First-principles data

We ran LAK on ZnSi3P2 (I-4) and found that its bulk modulus is 92 GPa.

Experimentally, C1 Th1 (Fm-3m) has a bulk modulus of 109 GPa. When C1 Th1 (P-3m1) is calculated with r²SCAN, the bulk modulus is 130 GPa.

When Fe1 O7 P2 Sr1 (P21/c) is calculated with r2SCAN+U, the bulk modulus is 70 GPa.

When F3 Sc1 (Pm-3m) is measured, the bulk modulus is 61 GPa (290 K, neutron powder diffraction). We ran r²SCAN on F3 Sc1 (P6/mmm) and found that its bulk modulus is 72 GPa.